crystal; space group; method; atomic volume [Å³/atom]; experiment
cubic Ba2YbTaO6; Fm-3m, #225; r²SCAN; 14.8; volume 14.77 Å³/atom (diffraction)
orthorhombic Zr3Ni; Cmcm, #63; r²SCAN; 19.9; -